{"formula": "hexagonal thallium", "sg": "P63/mmc, no. 194", "case": "biaxial ε_∥ = +0.5%, (0001) plane", "xc": "PET-OMAD-S (machine-learned potential)", "remark": "without LO-TO splitting", "highest-frequency Γ mode without LO–TO splitting [1/cm]": 81}
{"formula": "hexagonal Na1 Nb1 Se2", "sg": "P63/mmc, no. 194", "xc": "PET-OMat-S (machine-learned potential)", "mean atomic volume [Å³ per atom]": 20.9, "measured": "volume = 20.10 Å³/atom (diffraction)"}
{"formula": "orthorhombic ordered NiGe0.5Si0.5", "sg": "Pmn21, no. 31", "case": "+2% strain applied along the [100] axis", "xc": "PET-OMAD-S (machine-learned potential)", "E_strain [meV atom⁻¹]": 0.831, "axial stress under uniaxial loading (tensile positive) [GPa]": 1.124}
{"formula": "B2 TaW", "xc": "RPBE", "remark": "doubtful: it includes the strain energy of another functional's geometry", "formation energy from the elements [eV atom⁻¹]": -0.06}
{"formula": "monoclinic ordered Mo0.5W0.5TiO4", "sg": "Cm, no. 8", "xc": "PET-MAD-S 1.6 (machine-learned potential)", "mean atomic volume [Å³ per atom]": 12.2}
{"formula": "monoclinic zirconia", "sg": "P21/c, no. 14", "case": "biaxial ε_∥ = -0.8%, (010) plane", "xc": "PBEsol", "calculated lowest direct bandgap [eV]": 3.682, "measured": "unstrained ZrO2 (monoclinic, P21/c): smallest direct gap = 5.3 eV (electron energy loss spectroscopy)"}
{"formula": "triclinic Ga1 Ge1 O7 Sc1 Si1", "sg": "P1, no. 1", "case": "biaxial ε_∥ = -2%, (001) plane", "xc": "r2SCAN", "unit cell dimension a [angstrom]": 4.711, "unit cell dimension b [angstrom]": 5.077, "unit cell dimension c [angstrom]": 5.360, "mass per unit volume [g/cc]": 4.492, "⟨d_NN⟩ [angstrom]": 1.729, "minimum first-shell coordination distance d_min of Ga [angstrom]": 1.883}
{"formula": "rhombohedral Cr7 W6", "sg": "R-3m, no. 166", "case": "biaxial ε_∥ = +1.5%, (0001) plane", "xc": "PBE", "calculated band gap [eV]": 0.00}
{"formula": "MoCr3O8", "sg": "Pm", "xc": "RPBE", "remark": "doubtful: it includes the strain energy of another functional's geometry", "formation energy from the elements [eV atom⁻¹]": -1.81}
{"formula": "trigonal ordered In0.5Ga0.5S0.125Se0.875", "sg": "P3m1, no. 156", "xc": "LDA", "directionally averaged hole effective mass (harmonic mean) [m_e]": 0.392}
{"formula": "trigonal ordered K0.5Li0.5S", "sg": "P3m1, no. 156", "xc": "LDA", "remark": "doubtful: it includes the strain energy of another functional's geometry", "formation energy from the elements [eV atom⁻¹]": -1.01}
{"formula": "hexagonal strontium digermanide", "sg": "P6/mmm, no. 191", "xc": "LDA", "mean atomic volume [Å³ per atom]": 24.0, "measured": "SrGe2 (P-3m1): volume = 25.11 Å³/atom (diffraction)"}
{"formula": "monoclinic ordered Ge2.5Si0.5N4", "sg": "Pm, no. 6", "xc": "GLLB-SC", "calculated band gap [eV]": 3.83}
{"formula": "VSi", "sg": "Amm2", "xc": "PBE", "mean atomic volume [Å³ per atom]": 13.3}
{"formula": "D0a TaNi3", "case": "-3.6% strain applied along the [010] axis", "xc": "PBEsol", "N(E) within ~0.2 eV of E_F [states/eV per atom]": 0.601}
{"formula": "orthorhombic Bi1 I4 Tl1", "sg": "Cmmm, no. 65", "xc": "PBEsol", "calculated lowest direct bandgap [eV]": 0.947}